First-principles data

InP in F-43m, in shear on (111) along [-1-12], other stresses relaxed by HSE06 on r²SCAN geometries (remark: past the first instability in r2SCAN; on a coarse k-mesh that may miss the band edges) -> E<sub>g</sub> at the highest stress reached with r2SCAN 0.00 eV
GaAs in F-43m, #216, ordered alloy formed by replacing 1 out of every 8 Ga atoms with B, electrically neutral F-43m cell of Ga<sub>7</sub>BAs<sub>8</sub>, tensile test along [111], fully relaxed apart from the imposed strain by r2SCAN meta-GGA (remark: on a coarse k-mesh that may miss the band edges) -> E<sub>LUMO</sub> − E<sub>HOMO</sub> at the r²SCAN σ<sub>max</sub> (0 in case of carrier doping by the impurity) 0.10 eV
Σ13 (431)[-111] symmetric tilt grain boundary in diamond-cubic C by DFT (PBEsol) (remark: from thin grains and few k-points, so it can be tenths of an eV off; the cell has a built-in field) -> theoretical band gap E<sub>g</sub> 4.04 eV
AlN in P6<sub>3</sub>mc, #186, ordered alloy formed by replacing 1 out of every 8 Al atoms with Sn, B4 parent lattice, cell formula Al<sub>7</sub>SnN<sub>8</sub>, cell symmetry P3m1, total charge 0, tensile axis [0001], uniaxial stress conditions by HSE06 on r²SCAN geometries (remark: on a coarse k-mesh that may miss the band edges) -> E<sub>LUMO</sub> − E<sub>HOMO</sub> at the r²SCAN σ<sub>max</sub> (0 in case of carrier doping by the impurity) 0.00 eV
GaN in P6<sub>3</sub>mc, #186, ordered alloy formed by replacing 1 out of every 4 Ga atoms with Al, hexagonal wurtzite, P3m1-symmetric Ga<sub>3</sub>AlN<sub>4</sub> cell with no net charge, containing pure Al (0001) atomic layers, stretched along [0001], free of lateral and shear stress by HSE06 on r²SCAN geometries (remark: on a coarse k-mesh that may miss the band edges) -> E<sub>LUMO</sub> − E<sub>HOMO</sub> at the r²SCAN σ<sub>max</sub> (0 in case of carrier doping by the impurity) 2.00 eV
Ge in Fd-3m, #227, uniaxial tension along [111] superimposed on a constant hydrostatic pressure of 8 GPa, other stress components relaxed, stress and strain relative to the hydrostatic state by HSE06 on r²SCAN geometries (remark: on a coarse k-mesh that may miss the band edges) -> E<sub>g</sub> at the highest stress reached with r2SCAN 0.00 eV
Ga<sub>2</sub>O<sub>3</sub> in C2/m, #12, β-gallia-type structure, axes b < c < a, β = 104°, in hydrostatic tension by r2SCAN meta-GGA (remark: past the first instability in r2SCAN; on a coarse k-mesh that may miss the band edges) -> E<sub>g</sub> at the highest stress reached with r2SCAN 1.88 eV
InSb in F-43m, in tension along [110], other stresses relaxed by HSE06 on r²SCAN geometries (remark: on a coarse k-mesh that may miss the band edges) -> E<sub>g</sub> at the highest stress reached with r2SCAN 0.00 eV
ZrN in Fm-3m, #225, unsupported nanowire of diameter 0.43 nm with its axis along [110], made, wire stoichiometry Zr<sub>2</sub>N<sub>2</sub>, 4 atoms in the 1D unit cell by r2SCAN meta-GGA (remark: magnetic here, unlike the bulk, perhaps spuriously) -> theoretical E<sub>g</sub> 0.63 eV [experiment: undoped ZrN (NaCl type, Fm-3m): band gap 0 eV (a metal, no gap)]
Si in Fd-3m, #227, ordered alloy formed by replacing 1 out of every 16 Si atoms with Bi, charge-neutral Si<sub>15</sub>Bi cell with F-43m symmetry, sheared on the (111) plane in the [11-2] direction, remaining stresses relaxed to zero by HSE06 on r²SCAN geometries (remark: on a coarse k-mesh that may miss the band edges) -> E<sub>LUMO</sub> − E<sub>HOMO</sub> at the r²SCAN σ<sub>max</sub> (0 in case of carrier doping by the impurity) 0.00 eV
SiC in P63mc, 4H polytype, in shear on (11-22) along [-1-123], other stresses relaxed by HSE06 on r²SCAN geometries (remark: on a coarse k-mesh that may miss the band edges) -> E<sub>g</sub> at the highest stress reached with r2SCAN 0.17 eV
Σ3 (0001) twin boundary in corundum Al2O3 by HSE06 hybrid DFT (remark: from thin grains and few k-points, so it can be tenths of an eV off) -> theoretical band gap E<sub>g</sub> 7.95 eV, E<sub>HO</sub> − E<sub>VBM</sub>(bulk) 0.11 eV, lowest empty level relative to the bottom of the bulk conduction band -0.10 eV
LiNbO<sub>3</sub> in R3c, #161, LiNbO<sub>3</sub> prototype, fully relaxed shear in the (01-12)[0-111] slip system by r2SCAN meta-GGA (remark: on a k-mesh that may miss the band edges) -> theoretical E<sub>gap</sub> (shear strain = 21%) 3.42 eV
the Σ13 (431)[-111] symmetric tilt grain boundary in rock-salt MgO by HSE06 hybrid DFT (remark: from thin grains and few k-points, so it can be tenths of an eV off) -> theoretical band gap E<sub>g</sub> 4.83 eV, E<sub>HO</sub> − E<sub>VBM</sub>(bulk) 0.47 eV, lowest empty level relative to the bottom of the bulk conduction band -1.25 eV
free-standing monolayer 1T-HfSe2 by rev-vdW-DF2 -> theoretical band gap, E<sub>g</sub> 0.57 eV
(201)/[010] symmetric tilt GB of rutile TiO<sub>2</sub> by HSE06 hybrid DFT (remark: from thin grains and few k-points, so it can be tenths of an eV off; the two grains' band edges are offset, which narrows the gap; may depend on the cell's size) -> theoretical band gap E<sub>g</sub> 2.86 eV, E<sub>HO</sub> − E<sub>VBM</sub>(bulk) -0.10 eV, lowest empty level relative to the bottom of the bulk conduction band 0.11 eV
SiO2 in P3121, α-quartz structure, in shear on (01-11) along [2-1-10], other stresses relaxed by HSE06 on r²SCAN geometries (remark: the indices depend on the axes' setting, which may be turned 180° about c from the usual one; on a coarse k-mesh that may miss the band edges) -> E<sub>g</sub> at the highest stress reached with r2SCAN 7.00 eV
the (110) twin boundary in monoclinic ZrO2 by HSE06 hybrid DFT (remark: from thin grains and few k-points, so it can be tenths of an eV off; the two grains' band edges are offset, which narrows the gap; a lower structure may exist) -> theoretical band gap E<sub>g</sub> 5.36 eV, E<sub>HO</sub> − E<sub>VBM</sub>(bulk) 0.02 eV, lowest empty level relative to the bottom of the bulk conduction band 0.19 eV
ZnO in P6<sub>3</sub>mc, #186, wurtzite-type, stretched along [10-10] with transverse and shear stresses relaxed to zero by HSE06 on r²SCAN geometries (remark: on a coarse k-mesh that may miss the band edges) -> E<sub>g</sub> at the highest stress reached with r2SCAN 2.17 eV
TiSi in Pnma, free-standing 0.42 nm diameter [100] nanowire, 6 atoms per repeat, as Ti3Si3 by r2SCAN meta-GGA (remark: partly reconstructed from the ideal cut; magnetic here, unlike the bulk, perhaps spuriously) -> theoretical E<sub>g</sub> 0.31 eV
TaP in I4<sub>1</sub>md, #109, unsupported nanowire of diameter 0.49 nm with its axis along [100], made, wire stoichiometry Ta<sub>2</sub>P<sub>2</sub>, 4 atoms in the 1D unit cell by RPBE on rescaled r²SCAN geometries -> theoretical E<sub>g</sub> 0.15 eV [experiment: undoped TaP (I41md): band gap 0 eV (metallic, no gap)]
LiTaO<sub>3</sub> in R3c, #161, LiNbO<sub>3</sub>-type crystal, 1D strain normal to (11-20), transverse cell dimensions held constant by r2SCAN meta-GGA (remark: on a k-mesh that may miss the band edges) -> theoretical band-gap energy at 0% tensile elongation 4.34 eV, theoretical band-gap energy at 1.2% tensile elongation 4.28 eV, theoretical band-gap energy at 3% tensile elongation 4.22 eV, theoretical band-gap energy at 6% tensile elongation 4.15 eV, theoretical band-gap energy at 7.5% tensile elongation 4.14 eV, theoretical band-gap energy at 8.1% tensile elongation 4.13 eV
InAs in F-43m, #216, under [100] uniaxial tensile stress by HSE06 on r²SCAN geometries (remark: on a coarse k-mesh that may miss the band edges) -> E<sub>g</sub> at the highest stress reached with r2SCAN 0.00 eV
free-standing monolayer arsenene (buckled honeycomb) by dielectric-dependent range-separated hybrid r²SCAN -> theoretical band gap, E<sub>g</sub> 3.08 eV